[RPA, on RPBE's structures] Ta₃GaC₂ (tantalum gallium carbide) in P6₃/mmc, (0001) slab, sites: 1: ΔE_H* (RPA) = -1.30 eV
[r2SCAN] intermetallic Li₁₂Ag₆In in R-3: E_f = -0.17 eV atom⁻¹
[r2SCAN] Mo₃Se₃Br in R-3: shear modulus = 21 GPa, tensile modulus = 53 GPa
[r2SCAN] intermetallic TiGaAl₂(110) surface in I4/mmm: E_surf = 1.78 J/m^2
[PBEsol] YSc2Mg2 in I4/mmm: magnetization M = 0.00 μB/atom
[HSE06] Mg2ZnAs2 in P3m1: computed Eg (direct) = 1.46 eV, computed band-gap energy (incl. SOC) = 1.07 eV
[vdW-DF3-opt2] La2SbI2 in P-3m1: magnetization M = 0.00 μB/atom
[RPBE] ScRhGe (scandium rhodium germanide) in Pnma, (101) slab: RPBE-calculated adsorption energy E_ads for CO = -1.766 eV
[the study of a defect (r2SCAN, against HSE06's band edges, with one trapped carrier's self-interaction removed)] Lu₂Hf₂O₇ (lutetium hafnium oxide) in C2/m, Fᵢ: defect formation energy E_f (EF at midgap, most favorable chemical potentials) = 0.14 eV, formation energy of the interstitial with the Fermi level at midgap, referenced to the pure element = -3.10 eV
[r2SCAN+rVV10] Y₃ThSb₄ (yttrium thorium antimonide) in Cmmm: ρ_calc = 6.78 g/cm^3, energy relative to competing phases = 1 meV per atom, crystal binding energy relative to isolated atoms = 5.16 eV atom⁻¹, N(EF) = 0.26 per eV per atom
[r2SCAN+rVV10] CdZnSi2P4 in I-4: volume = 19.9 Å^3/atom
[r2SCAN+rVV10] Ca₂Sr₂NF₅ in Immm: E_f = -3.43 eV atom⁻¹
[r2SCAN] hexagonal MnPtGa in P63/mmc: maximum local magnetic moment = 4.04 μ_B, saturation magnetisation μ_0M_s = 1.05 T, absolute spin polarisation at the Fermi level = 2 %, energy by which FM order is favored over the best competing order = 8 meV per magnetic atom [experimental value: saturation moment per atom 0.8767 μB (Ni2In type, powder, 4 K, VSM magnetometry)]
[r2SCAN] intermetallic MnFe₃Al₄(104) surface in P4/mmm (remark: on (104), O next to Al, H to Fe): r2SCAN dissociative adsorption energy of H₂O (adjacent fragments) = -1.17 eV
[r2SCAN] LaAuS2 in Pbcm, elements: metals (remark: another defect is cheaper): lowest antisite pair formation energy = 2.06 eV
[r2SCAN] AuCu3-type ScIn3 in Pm-3m, neutral Sc vacancy, Sc-rich: defect formation enthalpy ΔHf = 1.53 eV
[r2SCAN] MgRbBO₃ in P2₁3: ρ_calc = 3.36 g/cm^3, energy relative to competing phases = -1 meV per atom, crystal binding energy relative to isolated atoms = 5.48 eV atom⁻¹
[r2SCAN+rVV10] intermetallic Cs₂PbBi₂(20-1) surface in C2/m: WF = 2.41 eV
[r2SCAN+rVV10] intermetallic Li₄BaMg₂ in Cmmm: ρ_calc = 1.77 g/cm^3, energy relative to competing phases = 75 meV per atom, crystal binding energy relative to isolated atoms = 1.73 eV atom⁻¹, N(EF) = 0.69 per eV per atom
[r2SCAN] Hf₂V₂C₃ (hafnium vanadium carbide) in C2/m, Hᵢ: binding energy for single-H insertion = 0.45 eV, volume occupied by a single inserted H atom = 1.3 Å3, change in total magnetic moment of the cell on adding one H atom = 0.00 μ_B
[r2SCAN] intermetallic SrLaGa₄ in P6/mmm: ρ_calc = 5.64 g/cm^3, energy relative to competing phases = -7 meV per atom, crystal binding energy relative to isolated atoms = 3.56 eV atom⁻¹, N(EF) = 0.27 per eV per atom
[r2SCAN+rVV10] intermetallic ScIn(211) surface in P4/mmm: E_surf = 1.37 J/m^2
[r2SCAN] Hg₁₁Cd₁₂CrO₂₄ (mercury cadmium chromium oxide) in Cm: volume = 16.3 Å^3/atom
[r2SCAN+U] W₈GaSc₇Sr₁₆O₄₈ in P-1: E_f = -3.12 eV atom⁻¹